DFT results

At the r²SCAN+rVV10 level, K2SbF5 (Cmcm) shows a ρ of 3.77 g/cm^3, an energy above the convex hull of competing phases of -45 meV atom⁻¹ and a cohesive energy (E_coh) of 4.00 eV per atom.
According to r²SCAN, of the electrons alone, at long wavelengths, boron oxide (C2, no. 5) has a birefringence of 0.124 and a RI of 1.431. In the lab, B2O3 (amorphous) shows a refractive index of 1.464 (fusion-formed glass). In the lab, B2O3 (hexagonal, P3121) shows a size of the birefringence of 0.033.
At the HSE06 hybrid DFT level, BiSeI (Cmc21) shows a theoretical E_gap of 2.06 eV. In experiments on BiSeI (Pnma), the band gap is 1.29 eV (powder, diffuse reflectance).
According to DFT (PBE), molybdenum borocarbide (Cmcm, no. 63) has a net spin moment of 0.00 Bohr magnetons per atom.
According to r²SCAN+rVV10, RbBrCl (I4/mmm, no. 139) has a net spin moment of 0.00 Bohr magnetons per atom.
According to HSE06 hybrid DFT, B3PS2 (R3m, no. 160) has a theoretical E_gap of 2.03 eV.
At the r²SCAN+rVV10 with independent particles and G0W0's gap, at long wavelengths level, beta-tellurium monoiodide shows a long-wavelength birefringence in the independent-particle approximation of 0.525 and a zero-frequency IPA refractive index n(0) of 3.38.
At the r²SCAN+rVV10 level, CaTl2S2 (P-3m1, no. 164) shows a net spin moment of 0.00 Bohr magnetons per atom.
At the r2SCAN meta-GGA level, Ti4TaMo2In (P4/mmm) (no spin) shows a volume per atom of 17.1 Å^3/atom.
At the r2SCAN meta-GGA level, sodium sulfate (I-4, no. 82) shows an E_f of -1.88 eV per atom. Measurements on Na2SO4 (thenardite, Fddd) find a formation enthalpy of -1387 kJ/mol.
At the r²SCAN+rVV10 level, Bi5Hg2Li5 (P4mm, no. 99) shows a ρ of 8.93 g/cm^3, an energy above the convex hull of competing phases of 47 meV atom⁻¹, a cohesive energy (E_coh) of 2.16 eV per atom and an electronic DOS g(EF) of 0.32 per eV per atom.
According to r2SCAN meta-GGA, ScCuCs2Br6 (Fm-3m, no. 225) has a ρ of 4.57 g/cm^3, an energy above the convex hull of competing phases of 44 meV atom⁻¹ and a cohesive energy (E_coh) of 3.42 eV per atom.
According to r2SCAN meta-GGA, TaMoS (P4/nmm) has a volume per atom of 17.2 Å^3/atom.
According to r²SCAN, of the electrons alone, at long wavelengths, sodium germanate (Cmc21, no. 36) has a RI of 1.608 and a birefringence of 0.022. In the lab, Na2GeO3 (Cmc21) shows a refractive index of 1.59 (orthorhombic, at 589 nm, single value).
At the r2SCAN meta-GGA level, Zn2ScSbO6 (R3) shows a theoretical smallest valence-to-conduction band separation at the same k-point of 3.35 eV.
At the r2SCAN meta-GGA level, Pa3Ir (Cmcm) shows an E_f of -0.39 eV per atom.
At the HSE06 hybrid DFT level, ordered Rb0.5Li0.5Cl (Cmcm, no. 63) shows a theoretical E_gap of 6.56 eV.
At the r2SCAN meta-GGA level, Co2ThB2N (I4/mmm, no. 139) shows a ρ of 9.83 g/cm^3, an energy above the convex hull of competing phases of 66 meV atom⁻¹, a cohesive energy (E_coh) of 6.17 eV per atom and an electronic DOS g(EF) of 0.43 per eV per atom.
According to r2SCAN meta-GGA, RuZn3S8 (R-3, no. 148) has a ρ of 4.55 g/cm^3 and a cohesive energy (E_coh) of 3.38 eV per atom.
At the r2SCAN meta-GGA level, YAu2Al2 (I4/mmm) shows a net spin moment of 0.00 Bohr magnetons per atom.
According to r2SCAN meta-GGA, UTl4O5 (I4/m, no. 87) has a theoretical smallest valence-to-conduction band separation at the same k-point of 1.51 eV.
At the r²SCAN+rVV10 level, Au3AsSe3 (R3c, no. 161) shows a net spin moment of 0.00 Bohr magnetons per atom.
According to optB86b-vdW, InOCl (Pmmn) has a ρ of 4.66 g/cm^3 and an energy above the convex hull of competing phases of -4 meV atom⁻¹. When it is measured, the density is 4.64 g/cm³.
According to r2SCAN meta-GGA, Hg6Sb4O5Br8 (C2/c, no. 15) has an E_f of -0.85 eV per atom.
According to r2SCAN meta-GGA, Ba3In2O6 (I4/mmm) has a ρ of 6.41 g/cm^3, an energy above the convex hull of competing phases of -16 meV atom⁻¹ and a cohesive energy (E_coh) of 4.95 eV per atom.
According to r²SCAN+rVV10, from the optical spectrum, MgZr2Te (Fm-3m) has a plasma frequency of the Drude term of 4.15 eV.
At the r2SCAN meta-GGA level, SnCu2Li (P63/mmc, no. 194) shows a net spin moment of 0.00 Bohr magnetons per atom.
According to r2SCAN meta-GGA, Sc2(CN2)3 (P6322) has an ε∞ (r2SCAN) of 4.33.
According to HSE06 hybrid DFT, Ca2NaSb (R-3m, no. 166) has a volume per atom of 40.4 Å^3/atom.
At the r²SCAN+rVV10 level, XeO2F2 (Cmcm) shows a ρ of 4.28 g/cm^3, an energy above the convex hull of competing phases of 522 meV atom⁻¹ and a cohesive energy (E_coh) of 1.42 eV per atom. Measurements on XeO2F2 (orthorhombic, Pbcm) find a density of 4.1 g/cm³ (298 K).
At the optB86b-vdW level, Ti2Pb3Br4 (P-3m1, no. 164) shows an E_f of -0.73 eV per atom.
At the r2SCAN meta-GGA level, trinickel phosphide (R3, no. 146) shows a current spin polarization (I_maj − I_min)/(I_maj + I_min) of 0.0 %, a minimum plasma frequency over all directions of 2.42 eV, a maximum plasma frequency over all directions of 2.50 eV, an electron mean free path–resistivity product λρ_0 of 18.1 10⁻¹⁶ Ω m², a ρ × λ (best axis) of 16.8 10⁻¹⁶ Ω m² and a worst-axis ρλ product of 18.8 10⁻¹⁶ Ω m².